First-principles data

HfTi3Al2C2 (space group P3m1); DFT (PBEsol); minimum optical phonon frequency ω_min at the Γ point (imaginary modes negative): 80.35 cm⁻¹; phonon-limited basal-plane resistivity at 300 K: 9.531 μΩ cm; e-ph resistivity at 300 K (I ∥ c): 39.56 μΩ cm; electron-phonon coupling parameter: 0.167; electronic mean free path ℓ at 300 K: 14.27 nm
L12 Al3Sc, -4.5% (110) biaxial strain, out-of-plane dimension fixed; DFT (LDA); density of states within about 0.2 eV of the Fermi energy: 0.290 states/eV per atom; mean Fermi velocity ⟨vF⟩: 7.587 10⁵ m/s; elastic strain energy: 57.55 meV/atom; mean in-plane stress σ∥ (positive = tensile): -13.88 GPa
Al2InNP2 (space group I-4m2); DFT (LDA); directionally averaged hole effective mass (harmonic mean): 0.198 m_e
wurtzite SZn, -3% isotropic strain within the (11-20) plane; DFT (PBEsol); Poisson's ratio νH in the Hill approximation: 0.340; aggregate compressional wave velocity VP: 5.538 km/s; vt (polycrystal): 2.726 km/s; Debye temperature (elastic): 344.1 K [measured: unstrained SZn (P63mc): Poisson's ratio = 0.31 (single crystal); unstrained SZn (phase not stated): Debye temperature = 315 K (calorimetric, limit T to 0 K); unstrained SZn (sphalerite, F-43m): transverse speed of sound = 2.56 km/s; unstrained SZn (β, F-43m): longitudinal speed of sound = 5.51 km/s]
AgFSrTe (space group P4/nmm), in the BaAgTeF lattice; DFT (PBEsol); mean nearest-neighbour distance: 2.733 angstrom; average Sr-site bond length (4 nearest neighbors): 2.573 angstrom
D022 Al3V (space group I4/mmm); AM05; mean Fermi velocity ⟨vF⟩: 2.201 10⁵ m/s
HfWMoC3 (space group P3m1); PET-OMAD-S (machine-learned potential); minimum optical phonon frequency ω_min at the Γ point (imaginary modes negative): 89.83 cm⁻¹
GaN, -1% isotropic strain within the (0001) plane; DFT (PBE); mean atomic volume: 12.0 Å^3/atom [measured: unstrained GaN (P63mc): volume = 11.52 Å³/atom (diffraction)]
RhPt3 (space group Pm-3m); PET-OMAD-S (machine-learned potential); bulk modulus K: 272 GPa
marcasite-type FeSe2, -1% strain applied along the [001] axis; PET-OMat-S (machine-learned potential); elastic strain energy: 1.090 meV/atom; uniaxial stress σ (positive in tension): -2.121 GPa
Li2O (space group Fm-3m), -3% biaxial strain in the (001) plane; DFT (PBEsol); minimum optical phonon frequency ω_min at the Γ point (imaginary modes negative): 489.4 cm⁻¹; Tr(κL)/3 at 300 K: 28.76 W m⁻¹ K⁻¹; κ_lat ⊥ c at 300 K: 28.04 W m⁻¹ K⁻¹; lattice thermal conductivity in the c direction at 300 K: 30.20 W m⁻¹ K⁻¹; lattice thermal conductivity (κxx + κyy + κzz)/3 at 300 K with one isotope per element: 30.00 W m⁻¹ K⁻¹
rhombohedral LaAlO3 (space group R-3c), at 4.5 GPa; DFT (PBEsol) (remark: without LO-TO splitting); highest Γ-point phonon frequency: 782 cm⁻¹